First-principles data

Li2MoS4 [#227]; PBEsol; ρ 2.900 g/cm^3; average nearest-neighbor distance ⟨dNN⟩ 2.305 Å; length of lattice vector a 10.29 Å; average S-site bond length (first coordination sphere) 2.188 Å
Ti3Si5C8 [#156]; rev-vdW-DF2; ρ 3.442 g/cm^3; average nearest-neighbor distance ⟨dNN⟩ 1.870 Å; length of lattice vector a 2.902 Å; lattice constant c 25.15 Å; average Ti-site bond length (first coordination sphere) 2.225 Å
UPdSb2 [#129]; PBEsol (remark: not the ground state); ρ 11.18 g/cm^3; average nearest-neighbor distance ⟨dNN⟩ 2.907 Å; length of lattice vector a 4.295 Å; lattice constant c 9.474 Å; ⟨dNN⟩ (Pd site, 12-fold coordination) 2.987 Å
WZ indium(III) phosphide; r2SCAN; ρ 4.707 g/cm^3; average nearest-neighbor distance ⟨dNN⟩ 2.554 Å; length of lattice vector a 4.167 Å; lattice constant c 6.841 Å; ⟨dNN⟩ (P site, 4-fold coordination) 2.556 Å; vs experiment: InP (F-43m): density = 4.787 g/cm³ (300 K); InP (P63mc): a = 4.142, c = 6.801 Å (nanostructure, X-ray diffraction)
Y12InSn3 [P4/mmm]; r2SCAN; ρ 5.628 g/cm^3; average nearest-neighbor distance ⟨dNN⟩ 3.415 Å; length of lattice vector a 4.844 Å; lattice constant c 19.34 Å; ⟨dNN⟩ (In site, 12-fold coordination) 3.435 Å
Hf3S5Se [#146]; r2SCAN+rVV10; ρ 6.264 g/cm^3; average nearest-neighbor distance ⟨dNN⟩ 2.549 Å; length of lattice vector a 6.311 Å; lattice constant c 17.86 Å; ⟨dNN⟩ (Hf site, 6-fold coordination) 2.559 Å
Hf3TiCu2 [#38]; PBEsol; ρ 11.32 g/cm^3; average nearest-neighbor distance ⟨dNN⟩ 2.757 Å; length of lattice vector a 4.362 Å; unit cell dimension b 4.373 Å; lattice constant c 10.93 Å; ⟨dNN⟩ (Cu site, 8-fold coordination) 2.779 Å
perovskite thallium manganese trifluoride, -1% uniaxial deformation along [001]; PBEsol; ρ 7.081 g/cm^3; average nearest-neighbor distance ⟨dNN⟩ 2.270 Å; shortest bond length from Tl to its first coordination sphere 2.965 Å; longest Tl–neighbour distance in the first coordination sphere 2.984 Å; average strain perpendicular to the loading direction 0.325 %; vs experiment: unstrained TlMnF3 (cubic perovskite, Pm-3m): density = 6.79 g/cm³
CaZn2S3 [#12]; PBEsol; ρ 4.121 g/cm^3; average nearest-neighbor distance ⟨dNN⟩ 2.510 Å; length of lattice vector a 6.439 Å; unit cell dimension b 11.10 Å; lattice constant c 6.379 Å; conventional unit-cell parameter β 109.3 deg
Fe5In [#65]; PBEsol; ρ 8.728 g/cm^3; average nearest-neighbor distance ⟨dNN⟩ 2.454 Å; length of lattice vector a 4.076 Å; unit cell dimension b 12.04 Å; lattice constant c 3.054 Å; ⟨dNN⟩ (In site, 14-fold coordination) 2.733 Å
Co4Ge [#15]; PBEsol; ρ 9.368 g/cm^3; average nearest-neighbor distance ⟨dNN⟩ 2.328 Å; length of lattice vector a 4.692 Å; unit cell dimension b 11.15 Å; lattice constant c 4.696 Å; conventional unit-cell parameter β 117.2 deg
GeBi2Sb2S7 [#164]; r2SCAN+rVV10; ρ 5.463 g/cm^3; average nearest-neighbor distance ⟨dNN⟩ 2.719 Å; length of lattice vector a 3.929 Å; lattice constant c 21.79 Å; average S-site bond length (first coordination sphere) 2.791 Å
Pt2Al3 [#194]; r2SCAN; ρ 9.224 g/cm^3; average nearest-neighbor distance ⟨dNN⟩ 2.512 Å; length of lattice vector a 3.912 Å; lattice constant c 12.80 Å; average Al-site bond length (first coordination sphere) 2.569 Å; vs experiment: Pt2Al3 (phase not stated): density = 9.862 g/cm³ (phase stable below 1794 K, X-ray)
Mg2CuGaSe4 [#40]; HSE06; ρ 4.257 g/cm^3; average nearest-neighbor distance ⟨dNN⟩ 2.443 Å; length of lattice vector a 8.130 Å; unit cell dimension b 8.157 Å; lattice constant c 11.71 Å
GaAlBSb3 [#8]; r2SCAN; ρ 5.190 g/cm^3; average nearest-neighbor distance ⟨dNN⟩ 2.424 Å; length of lattice vector a 13.76 Å; unit cell dimension b 4.112 Å; lattice constant c 5.921 Å; conventional unit-cell parameter β 115.4 deg
BaSr2MgSb2O [#107]; r2SCAN; ρ 4.661 g/cm^3; average nearest-neighbor distance ⟨dNN⟩ 2.716 Å; length of lattice vector a 4.984 Å; lattice constant c 17.11 Å; average Mg-site bond length (first coordination sphere) 2.027 Å
MnFe2Si [#131]; r2SCAN; ρ 7.481 g/cm^3; average nearest-neighbor distance ⟨dNN⟩ 2.392 Å; length of lattice vector a 5.583 Å; lattice constant c 5.546 Å
Cr4Mg2CAs [#164]; PBEsol; ρ 5.456 g/cm^3; average nearest-neighbor distance ⟨dNN⟩ 2.342 Å; length of lattice vector a 2.851 Å; lattice constant c 14.85 Å; ⟨dNN⟩ (Mg site, 12-fold coordination) 2.840 Å
Ta3Ge [I-4]; r2SCAN; ρ 14.79 g/cm^3; average nearest-neighbor distance ⟨dNN⟩ 2.623 Å; length of lattice vector a 10.35 Å; lattice constant c 5.158 Å; ⟨dNN⟩ (Ge site, 9-fold coordination) 2.692 Å; vs experiment: density = 14.83 g/cm³ (Fe3P type, X-ray density, X-ray powder diffraction), a = 10.36, c = 5.16 Å (high-temperature, Fe3P type)
HfCo7 [#187]; PBEsol; ρ 10.74 g/cm^3; average nearest-neighbor distance ⟨dNN⟩ 2.445 Å; length of lattice vector a 5.093 Å; lattice constant c 4.067 Å; ⟨dNN⟩ (Hf site, 12-fold coordination) 2.561 Å
ZrTeSe2 [#6]; r2SCAN+D3(BJ); ρ 6.045 g/cm^3; average nearest-neighbor distance ⟨dNN⟩ 2.637 Å; length of lattice vector a 5.581 Å; unit cell dimension b 3.837 Å; lattice constant c 9.753 Å; conventional unit-cell parameter β 97.64 deg
Sc3VHf3N8 [R-3m]; PBEsol; ρ 8.057 g/cm^3; average nearest-neighbor distance ⟨dNN⟩ 2.130 Å; length of lattice vector a 6.224 Å; lattice constant c 15.36 Å; ⟨dNN⟩ (V site, 6-fold coordination) 2.048 Å
Na4SnP2 [#166]; r2SCAN; ρ 2.493 g/cm^3; average nearest-neighbor distance ⟨dNN⟩ 2.755 Å; length of lattice vector a 4.886 Å; lattice constant c 26.34 Å; ⟨dNN⟩ (Sn site, 2-fold coordination) 2.512 Å
CoNi3Ge2 [P4mm]; r2SCAN; ρ 8.818 g/cm^3; average nearest-neighbor distance ⟨dNN⟩ 2.311 Å; length of lattice vector a 3.451 Å; lattice constant c 6.014 Å; ⟨dNN⟩ (Co site, 13-fold coordination) 2.714 Å
SnCuO2 [#11]; r2SCAN; ρ 6.802 g/cm^3; average nearest-neighbor distance ⟨dNN⟩ 1.976 Å; length of lattice vector a 4.564 Å; unit cell dimension b 3.311 Å; lattice constant c 6.966 Å; conventional unit-cell parameter β 96.30 deg
Cs2SnF2Br2Cl2 [#69]; HSE06; ρ 3.678 g/cm^3; average nearest-neighbor distance ⟨dNN⟩ 2.604 Å; ⟨dNN⟩ (Sn site, 2-fold coordination) 1.983 Å
TiNi6Bi [P4/mmm]; r2SCAN; ρ 10.10 g/cm^3; average nearest-neighbor distance ⟨dNN⟩ 2.534 Å; length of lattice vector a 3.693 Å; lattice constant c 7.342 Å; ⟨dNN⟩ (Bi site, 12-fold coordination) 2.672 Å
TiMoPdSi3 [#38]; PBEsol; ρ 6.309 g/cm^3; average nearest-neighbor distance ⟨dNN⟩ 2.473 Å; length of lattice vector a 3.552 Å; unit cell dimension b 3.335 Å; lattice constant c 14.87 Å; ⟨dNN⟩ (Pd site, 6-fold coordination) 2.571 Å
InSbTe2 [#74]; r2SCAN; ρ 6.528 g/cm^3; average nearest-neighbor distance ⟨dNN⟩ 3.136 Å; length of lattice vector a 8.881 Å; unit cell dimension b 12.65 Å; lattice constant c 8.910 Å
Cr3W2 [#12]; r2SCAN; ρ 13.05 g/cm^3; average nearest-neighbor distance ⟨dNN⟩ 2.560 Å; length of lattice vector a 12.31 Å; unit cell dimension b 4.200 Å; lattice constant c 5.206 Å; conventional unit-cell parameter β 98.17 deg
C4H6AuF6N2P [Pa-3], +2% uniaxial strain along [110]; rVV10; ρ 3.041 g/cm^3; average nearest-neighbor distance ⟨dNN⟩ 1.346 Å; shortest bond length from P to its first coordination sphere 1.647 Å; longest P–neighbour distance in the first coordination sphere 1.648 Å; average strain perpendicular to the loading direction -0.412 %
SbSc3Se6 [#11]; r2SCAN+D3(BJ); ρ 5.134 g/cm^3; average nearest-neighbor distance ⟨dNN⟩ 2.678 Å; length of lattice vector a 11.30 Å; unit cell dimension b 3.927 Å; lattice constant c 11.32 Å; conventional unit-cell parameter β 109.8 deg